Simulation summary

When the (001) facet of face-centered cubic aluminum (10.0 Å slab) is calculated with r2SCAN meta-GGA, the surface energy is 1.11 J/m2. Measurements on Al (Fm-3m) find a mean surface energy of 1.08 J/m² (polycrystal).
When the (11-20) facet of hexagonal yttrium oxide (P-3m1, #164) (5.5 Å slab) is calculated with HSE06@PBE, the calculated band gap is 3.65 eV. Measurements on bulk Y2O3 (Ia-3) find a band gap of 5.8 eV.
When the (11-20) facet of rhombohedral GaBNSb (R3m, #160) (3.5 Å slab) is calculated with SevenNet-l3i5 (machine-learned potential), the surface energy is 0.16 J/m2.
When the (100) facet of tetragonal Ni2YSi2 (I4/mmm, #139) (3.9 Å slab) is calculated with GGA-PBE (remark: doubtful: it includes the strain energy of another functional's geometry), the surface energy is 1.78 J/m2.
When the (110) facet of cubic NiVP (F-43m, #216) (9.5 Å slab) is calculated with GGA-PBEsol, the surface energy is 1.62 J/m2.
We ran GGA-PBE on the (0001) facet of α-quartz germanium dioxide (5.8 Å slab) and found that its surface energy is 1.53 J/m2.
When monoclinic AlGa2NP2 (Cm, #8) is calculated with PBE0@PBE, the calculated smallest direct gap is 1.865 eV.
When monoclinic Zr4HfC2N3 (C2/m, #12) is calculated with GGA-PBE, the density of states within about 0.4 eV of the Fermi level is 0.261 states/eV per atom.
When a neutral silicon-on-germanium antisite defect (Si_Ge) in cubic ordered V3Ge0.5Si0.5 (Pm-3, #200) (32 atoms per supercell, pure elements as reference) is calculated with PW91 (remark: doubtful: it includes the strain energy of another functional's geometry), the formation energy is -0.49 eV.
We ran PBE0@PBE on a sheet of 2H-WSSe (2-layer) and found that its calculated smallest direct gap is 2.360 eV. In experiments on WSSe (alloy, P63/mmc), the optical gap is 1.77 eV (1 layer, micro-photoluminescence peak).
When the (100) facet of orthorhombic titanium monosilicide (TiSi) (Cmmm, #65) (7.2 Å slab) is calculated with DFT-LDA (remark: doubtful: it includes the strain energy of another functional's geometry), the surface energy is 1.90 J/m2.
We ran MACE-MPA-0 (machine-learned potential) on monoclinic Ag5Mg2 (C2/m, #12) and found that its lowest optical phonon at the zone centre (negative if imaginary) is 66.91 cm⁻¹.
We ran rev-vdW-DF2 on orthorhombic chromium monoboride and found that its calculated band gap is 0.00 eV. Measurements on it find a band gap of 0 eV (orthorhombic, Bf type, metallic, no gap).
When the (100) facet of tetragonal VTiO4 (I-4m2, #119) (5.7 Å slab) is calculated with GGA-PBE, the surface energy is 0.48 J/m2.
We ran GGA-PBE on the (001) surface of Cr2VTe4 (C2/m) (12.3 Å film) and found that its mean distance to the nearest neighbour is 2.672 Å, its distance between the film's outermost nuclei is 11.47 Å and its shortest distance between two atoms is 2.575 Å.
We ran DFT-LDA on the (100) facet of tetragonal Ba2Sb (I4/mmm, #139) (10.6 Å slab) and found that its density of states within about 0.2 eV of the Fermi level is 0.447 states/eV per atom.
We ran GGA-PBE on the (11-20) facet of trigonal InBPAs (P3m1, #156) (7.4 Å slab) and found that its calculated smallest direct gap is 1.096 eV.
When a (001) film of sodium chloride (NaCl) (~14 Å thick, outermost Na replaced by Li) is calculated with HSE06@PBE, the electron affinity is 1.90 eV.
When rhombohedral WZrCu2O6 (R-3, #148) is calculated with GGA-PBEsol, the volume is 11.1 Å³/atom.
When a neutral gallium-on-cadmium antisite defect (GaCd) in rhombohedral ordered CdIn0.5Ga1.5O4 (R-3m, #166) (28 atoms per supercell, pure elements as reference) is calculated with GGA-PBE (remark: doubtful: the cell, or its vacuum, may be too small for this result), the formation energy is -0.50 eV.
We ran HSEsol on tetragonal HfZrGeTiO8 (I-4, #82) and found that its calculated widest gap near the Fermi level is 4.886 eV and its calculated gap between filled and empty levels is 4.886 eV.
We ran GGA-PBE on the (100) facet of orthorhombic platinum silicide (8.4 Å slab) and found that its density of states within about 0.2 eV of the Fermi level is 0.346 states/eV per atom.
When the (110) facet of zinc-blende gallium antimonide (17.1 Å slab) is calculated with GGA-PBE, the ionization potential is 4.35 eV. When it is measured, the ionisation energy is 4.76 eV (single crystal, (110) face, photoelectric threshold).
We ran GGA-PBEsol on ilmenite-type MgSnO3 (R-3) and found that its mean electronic relative permittivity is 3.869, its long-wavelength refractive index (mean over directions) is 1.967 and its birefringence (extraordinary less ordinary index) is -0.092.